BaAgInF6 (space group P312) by r2SCAN shifted to the HSE06 gap => onset of direct absorption at 1 per μm 5.54 eV, theoretical onset above band gap 1.12 eV, onset of direct absorption at 10 per μm 7.78 eV, direct absorption at 589 nm 0.00 per μm, efficiency of an ideal solar cell 0.5 μm thick by direct absorption 0.0 %
Yb2CdSb2 (space group Cmc21) by r2SCAN+rVV10 => mean Bader basin volume (Yb) 18.5 Å³, mean Bader basin volume (Cd) 22.9 Å³, mean Bader basin volume (Sb) 39.4 Å³
SrSn2Se4 (space group Cmcm) by r2SCAN+rVV10 => mean Bader charge (Sr) 1.53 e, mean Bader charge (Sn) 1.15 e, mean Bader charge (Se) -0.96 e
Gd2Co2Hg (space group Cmmm) by DFT-r2SCAN => quadrupole coupling size (Co) 34.0 MHz, highest NQR line (Co) 7.27 MHz
C13H12N2O4 (space group P21) by DFT-HSE06 => theoretical least direct gap 3.86 eV, theoretical band gap with spin-orbit coupling 3.84 eV
Pm(OH)3 (space group P63/m) by r2SCAN shifted to the HSE06 gap => refractive index at 589 nm (across c) 1.75, refractive index at 589 nm (along c) 1.78
HgSn2I4 (space group R-3m) by r2SCAN + spin-orbit coupling => valence spin splitting 0.00 meV, valence spin splitting coefficient α 0.00 eV Å, conduction spin splitting 0.00 meV, conduction spin splitting coefficient α 0.00 eV Å
MgBr6 (space group P-1) by r2SCAN+rVV10 shifted to the HSE06 gap => refractive index at 589 nm (at 27° from b) 1.76, refractive index at 589 nm (at 29° from a) 1.77, refractive index at 589 nm (at 26° from c) 3.73
Zr6As2S (space group C2/m) by DFT-r2SCAN => mean interband ε2 from 800 to 2500 nm 36
BiCdO2I (space group P21/m) by r2SCAN+rVV10 => mean Bader basin volume (Bi) 21.1 Å³, mean Bader basin volume (Cd) 16.9 Å³, mean Bader basin volume (O) 14.1 Å³, mean Bader basin volume (I) 43.1 Å³
LaAg4In2 (space group I4/mmm) by DFT-r2SCAN => volume 21.4 Å³ per atom
ZrFe6Ge6 (space group P6/mmm) by DFT-r2SCAN => elastic constant (C11) 272 GPa, elastic constant (C12) 79.0 GPa, elastic constant (C13) 69.4 GPa, elastic constant (C33) 321 GPa, elastic constant (C44) 72.1 GPa
C24H32Cl4N8O2Pt (space group P-1) by r2SCAN+rVV10 shifted to the HSE06 gap => onset of direct absorption at 1 per μm 2.86 eV, theoretical onset above band gap 0.00 eV, onset of direct absorption at 10 per μm 4.06 eV, direct absorption at 589 nm 0.00 per μm, efficiency of an ideal solar cell 0.5 μm thick by direct absorption 2.4 %
Sc2Co (space group I4/mcm) by DFT-r2SCAN => formation energy -0.13 eV per atom [experiment: formation enthalpy -80.09 kJ/mol (powder, direct synthesis calorimetry)]
C18H16IS8 (space group P-1) by r2SCAN+rVV10 => volume 12.2 Å³ per atom [experiment: volume 12.78 Å³/atom (293 K, diffraction)]
C14H17ClO3S (space group P21) by r2SCAN+rVV10 shifted to the HSE06 gap => refractive index at 589 nm (along b) 1.66, refractive index at 589 nm (at 38° from c) 1.71, refractive index at 589 nm (at 46° from a) 1.76
Sr3Pt4Ga7 (space group C2/m) by DFT-r2SCAN => width of hyperbolic range 0.00 eV, mean interband ε2 from 800 to 2500 nm 51
LaPt2Cu (space group R-3m) by DFT-r2SCAN => mean Bader charge (La) 1.68 e, mean Bader charge (Pt) -0.93 e, mean Bader charge (Cu) 0.17 e
Sc2Pd9Sb (space group P4/mmm), 121Sb Mössbauer spectrum by DFT-r2SCAN => isomer shift against InSb (Sb) 0.37 mm/s, quadrupole coupling (Sb) -1.12 mm/s, field gradient Vzz (Sb) 2.56 ×10²¹ V/m², field gradient's asymmetry (Sb) 0.00
AgIn2 (space group Fm-3m) by DFT-r2SCAN => bulk modulus 55 GPa
Mg6Pd7Al16 (space group Fm-3m) by DFT-r2SCAN => electrons per atom (filled shells, Pd 4d) 9.3, band centre from the Fermi level (filled shells, Pd 4d) -4.75 eV, electrons per atom (filled shells, Al 3p) 2.5, band centre from the Fermi level (filled shells, Al 3p) -4.19 eV
CaPdO3 (space group Cmcm) by DFT-r2SCAN => elastic constant (C11) 339 GPa, elastic constant (C12) 99.1 GPa, elastic constant (C13) 64.4 GPa, elastic constant (C22) 217 GPa, elastic constant (C23) 126 GPa, elastic constant (C33) 329 GPa
Y2Ru4IrB4 (space group Fmmm) by DFT-r2SCAN => interband ε2 (0.5 eV) 78, interband ε2 (0.75 eV) 50, interband ε2 (1 eV) 31, interband ε2 (1.25 eV) 24, interband ε2 (1.5 eV) 18, interband ε2 (2 eV) 12
cobalt(III) phosphate (CoPO4) (space group Pca21) by r2SCAN+U => mean Bader basin volume (Co) 10.0 Å³, mean Bader basin volume (P) 2.8 Å³, mean Bader basin volume (O) 18.3 Å³